Benchmark for BaSb2B4O12 (C2/c)

Volume. Calculations give 11.81 Å³/atom with r2SCAN. In the lab it is 11.77 Å³/atom (293 K, diffraction).